Computed values

HSE06 hybrid DFT gives monoclinic Mg2Ge2PBi3 (No. 5) (+2.25% shear, axes [001] and [010]) (remark: doubtful: the gap is so narrow that the bands may be crossed or inverted) a calculated smallest direct gap of 0.178 eV.

AM05 gives rock-salt GaN (Fm-3m) a calculated smallest direct gap of 2.750 eV. In experiments on GaN (P63mc), the band gap is 3.4 eV (bulk).

GGA-PBEsol predicts that MgZn2S3 (P3m1) has a calculated smallest direct gap of 2.254 eV.

PBEsol+D3 predicts that CsSnO6I (P312) has a calculated smallest direct gap of 2.188 eV.

M06-SX predicts that cubic perovskite CsYbCl3 (No. 221) (remark: 4f levels left out) has a calculated smallest direct gap of 7.134 eV.

DD-r2SCANH gives cubic BN (No. 216) (+1.5% shear, axes [110] and [001]) a calculated smallest direct gap of 11.37 eV. In experiments on BN (hexagonal (layered), P63/mmc), the smallest direct gap is 6.42 eV (film, 300 K, photocurrent excitation spectroscopy).

WC predicts that tetragonal zircon BiVO4 (No. 141) (biaxial ε_∥ = -1.6%, (001) plane) has a calculated smallest direct gap of 2.341 eV.

GGA-PBEsol predicts that GaBP2 (P3m1) (-1% uniaxial strain along [1-100]) (remark: doubtful: the gap is so narrow that the bands may be crossed or inverted) has a calculated smallest direct gap of 0.969 eV.

HSE06 hybrid DFT gives MgSnSe2 (P-3m1) (on the lattice of MgGeSe2) a calculated smallest direct gap of 0.621 eV.

HSE06 hybrid DFT predicts that monoclinic W3Te5S (No. 8) has a calculated smallest direct gap of 1.478 eV.

DFT-LDA predicts that orthorhombic RbAuS (No. 63) (constrained to the CsAuS lattice) has a calculated smallest direct gap of 1.897 eV.

r2SCAN meta-GGA gives monoclinic Sr2SnO2SeS (No. 8) (biaxial ε_∥ = -1%, (100) plane) a calculated smallest direct gap of 2.657 eV.

HSE06+D3(BJ) predicts that monoclinic InAl2S3 (No. 12) has a calculated smallest direct gap of 2.579 eV, a hole mass (harmonic mean over directions) of 1.196 m_e, a shear modulus (Hill average) of 17.47 GPa, a Young's modulus (Hill average) of 44.52 GPa and a Poisson's ratio (Hill average) of 0.274.

GGA-PBEsol gives K2NiF4-type Sr2TiO4 (+1.2% shear, axes [110] and [001]) a calculated smallest direct gap of 2.135 eV.

DD-r2SCANH gives CsK3H4 (I4/mmm) a calculated smallest direct gap of 5.280 eV.

HSE06 hybrid DFT predicts that TaNO (C2/m) (-1.5% uniaxial strain along [001]) has a calculated smallest direct gap of 3.624 eV. In experiments on unstrained TaNO (C2/m), the smallest direct gap is 2.59 eV (powder, optical).

HSE06+D3(BJ) gives rhombohedral In4Se3S (No. 160) (biaxial ε_∥ = +2%, (0001) plane) a calculated smallest direct gap of 0.869 eV, an energy relative to the unstrained cell of 6.125 meV/atom and a mean in-plane stress, positive in tension of 1.736 GPa.

HISS+SOC predicts that Pb2CdI6 (P-31m) (at 1.5 GPa) has a calculated smallest direct gap of 2.539 eV.

HSE06+D3(BJ) predicts that rhombohedral Sb2S2Te (No. 166) (+1.5% (0001) biaxial strain, out-of-plane dimension fixed) has a calculated smallest direct gap of 1.275 eV.

HSE06 hybrid DFT gives orthorhombic Al2BiSbO8 (No. 65) a calculated smallest direct gap of 2.408 eV.

HSE06 hybrid DFT predicts that monoclinic Cu2HgSiS4 (No. 7) (+3% shear, axes [001] and [010]) has a calculated smallest direct gap of 1.950 eV, an energy relative to the unstrained cell of 1.492 meV/atom and a shear stress of 0.813 GPa.

HSE06 hybrid DFT predicts that chalcopyrite ZnSiAs2 (at a pressure of 6 GPa) has a calculated smallest direct gap of 1.673 eV. When ZnSiAs2 (chalcopyrite, I-42d) at ambient pressure is measured, the smallest direct gap is 2.12 eV (300 K, A transition, pseudodirect material).

r2SCAN+rVV10 predicts that rhombohedral Rb4HgSb2 (No. 166) has a calculated smallest direct gap of 1.091 eV.

PBEsol+U predicts that rhombohedral SrMoO4 (No. 166) (constrained to the SrUO4 lattice) has a calculated smallest direct gap of 1.103 eV.